At the SevenNet-0 (machine-learned potential) level, Sr3ZnO in Pm-3m shows a volume of 27.8 Å³ per atom. At the PET-OMAD-S (machine-learned potential) level, W<sub>2</sub>VSi<sub>6</sub> in No. 69 shows a volume of 13.1 Å³ per atom. According to MEAM (force field), CSi<sub>3</sub> in No. 187 (+2.25% biaxial strain in the (0001) plane, other dimensions held) has an energy relative to the unstrained cell of 19.97 meV/atom and a mean in-plane stress, positive in tension of 9.091 GPa. Measurements on GeS2 (I-42d) find a volume of 22.88 Å³/atom (diffraction). According to r2SCAN meta-GGA, GeS<sub>2</sub> in No. 4 has a volume of 25.3 Å³ per atom.